First-principles data

Q: What does MACE-MPA-0 (machine-learned potential) give for TiCrN<sub>2</sub> in No. 123?
A: The average volume per atom is 9 Å^3/atom.

Q: What does PBE+D3(BJ) give for 1T-TiSe<sub>2</sub> (remark: without LO-TO splitting)?
A: The maximum zone-center phonon frequency (no LO-TO splitting) is 311 cm-1.

Task: estimate the PET-OMat-S (machine-learned potential) result for SnInAg in No. 38 (remark: doubtful: it relaxed to a cell whose proportions differ from the given one's by over 8%; without LO-TO splitting).
Answer: maximum zone-center phonon frequency (no LO-TO splitting) 121 cm-1

Q: What does HSE06 hybrid DFT give for Al<sub>2</sub>InAs<sub>2</sub>Sb in No. 44 (+1.6% [010] uniaxial strain, lateral dimensions fixed)?
A: The theoretical E<sub>g</sub> is 1.3 eV.

Q: What does PET-OMat-S (machine-learned potential) give for TiWGe in P-62m?
A: The second-order elastic constant C<sub>44</sub> is 86.78 GPa, the polycrystalline Poisson's ratio ν (Hill average) is 0.329, the polycrystalline longitudinal elastic wave velocity v<sub>l</sub> is 5.144 km s⁻¹, the isotropic aggregate V<sub>S</sub> is 2.595 km s⁻¹ and the θ<sub>D</sub> from elastic constants is 344.3 K.

Q: What does GW (G₀W₀@PBEsol) give for Mo<sub>2</sub>SeTe<sub>3</sub> in No. 156 (-1.6% [0001] uniaxial strain)?
A: The theoretical minimum direct band gap is 1.094 eV.

Task: estimate the GGA-PBE result for Ti<sub>3</sub>NbSi<sub>4</sub> in No. 47.
Answer: electronic density of states near the Fermi level (within about 0.2 eV) 0.585 states/eV per atom

Task: estimate the DFT-LDA result for GaB<sub>3</sub>N<sub>2</sub>Sb<sub>2</sub> in No. 25.
Answer: electronic density of states near the Fermi level (within about 0.2 eV) 0.103 states/eV per atom

Q: What does GGA-PBEsol give for MgCdGe in I-4m2?
A: The average volume per atom is 22 Å^3/atom.

Task: estimate the GGA-PBEsol result for La<sub>2</sub>O<sub>2</sub>Se in No. 164 (+0.5% (10-10) biaxial strain).
Answer: average volume per atom 20 Å^3/atom
When unstrained La2O2Se (P-3m1) is measured, the volume is 20.44 Å³/atom (diffraction).

Task: estimate the r2SCAN meta-GGA result for WHf<sub>4</sub>Si<sub>5</sub> in No. 166.
Answer: average volume per atom 18 Å^3/atom

Q: What does DFT-LDA give for CdSnO<sub>2</sub> in No. 99?
A: The m<sub>h</sub>* (harmonic average over directions) is 0.724 m_0.

Q: What does GGA-PBE give for VTiO<sub>4</sub> in No. 26?
A: The average volume per atom is 16 Å^3/atom.

Task: estimate the DFT-LDA result for Ge<sub>4</sub>Se<sub>3</sub>Te in No. 6 (remark: doubtful: it includes the strain energy of another functional's geometry).
Answer: ΔH<sub>f</sub> -0.1 eV/atom

Task: estimate the GGA-PBE result for CuPt-ordered GaInSb<sub>2</sub> (-1.2% (0001) biaxial strain).
Answer: average volume per atom 33 Å^3/atom

Q: What does PBE+D3(BJ) give for Zn<sub>3</sub>Cd<sub>3</sub>MgSe<sub>7</sub> in No. 160?
A: The ΔH<sub>f</sub> is -0.7 eV/atom.

Q: What does r2SCAN meta-GGA give for rock-salt SnAs (remark: without LO-TO splitting)?
A: The maximum zone-center phonon frequency (no LO-TO splitting) is 82 cm-1.

Task: estimate the vdW-DF-C09 result for K6MnO4 in P63mc (spins alternating (0001) planes) (remark: doubtful: it includes the strain energy of another functional's geometry).
Answer: energy relative to the FM-initialized state 3.39 meV per Mn atom

Task: estimate the HSE06@PBE result for Ga<sub>4</sub>TeSe<sub>3</sub> in No. 156.
Answer: theoretical E<sub>g</sub> 0.8 eV

Task: estimate the GGA-PBEsol result for MoLiN<sub>2</sub> in No. 166 (fixed LiMoO<sub>2</sub> cell).
Answer: electronic density of states near the Fermi level (within about 0.2 eV) 0.375 states/eV per atom and average Fermi velocity 4.299 10⁵ m/s

Q: What does GGA-PBE give for WHfCN in No. 160?
A: The unit-cell edge length a is 3.168 angstrom, the lattice parameter c is 15.50 angstrom, the ρ<sub>calc</sub> is 14.36 g/cm³, the mean nearest-neighbour (NN) spacing is 2.208 angstrom, the minimum first-shell distance around Hf is 2.246 angstrom and the distance from hafnium to the furthest atom in its first coordination sphere is 2.282 angstrom.

Task: estimate the GGA-PBE result for SrAl2ZrO6 in Imm2 (at 3 GPa).
Answer: unit-cell edge length a 5.330 angstrom, lattice parameter b 7.463 angstrom, lattice parameter c 5.249 angstrom, ρ<sub>calc</sub> 5.230 g/cm³, mean nearest-neighbour (NN) spacing 1.964 angstrom and minimum first-shell distance around Al 1.847 angstrom

Task: estimate the GGA-PBE result for HfNbSr<sub>2</sub>O<sub>6</sub> in No. 123.
Answer: theoretical E<sub>g</sub> 0.0 eV

Task: estimate the GGA-PBEsol result for ZnSiO<sub>3</sub> in No. 155 (-1% (0001) biaxial strain).
Answer: theoretical E<sub>g</sub> 3.2 eV

Q: What does MACE-MPA-0 (machine-learned potential) give for Rb2PbSnIBr5 in Pmmm?
A: The average volume per atom is 43 Å^3/atom.

Q: What does GGA-PBEsol give for NbZrHfPb<sub>3</sub>O<sub>9</sub> in No. 156?
A: The ρ<sub>calc</sub> is 8.981 g/cm³, the mean nearest-neighbour (NN) spacing is 2.126 angstrom, the unit-cell edge length a is 5.806 angstrom, the lattice parameter c is 7.145 angstrom and the mean distance d<sub>avg</sub> of the 6 nearest atoms from the Nb site is 2.013 angstrom.

Q: What does GGA-PBE give for AgHf<sub>2</sub> in No. 139 (at p = 1.5 GPa)?
A: The electronic density of states near the Fermi level (within about 0.2 eV) is 0.408 states/eV per atom and the average Fermi velocity is 4.742 10⁵ m/s.

Task: estimate the GGA-PBEsol result for low quartz (SiO<sub>2</sub>) (-2% (0001) biaxial strain).
Answer: theoretical E<sub>g</sub> 5.8 eV
In the lab, unstrained SiO2 (hexagonal, P3121) shows a band gap of 8.9 eV (direct).

Task: estimate the PBE+D2 result for AlGaO<sub>3</sub> in No. 8 (+2.25% (001) biaxial strain).
Answer: electron effective mass m* 0.31 m_0

Q: What does GGA-PBE give for SnSi<sub>3</sub>C<sub>4</sub> in No. 156 (+3% (0001) biaxial strain)?
A: The theoretical minimum direct band gap is 2.617 eV.

Task: estimate the SevenNet-0 (machine-learned potential) result for MgSn4S3Se2 in Cm.
Answer: K<sub>0</sub> 45 GPa

Q: What does GGA-PBEsol give for a two-dimensional structure of MoWS<sub>4</sub>?
A: The ionisation energy is 5.9 eV.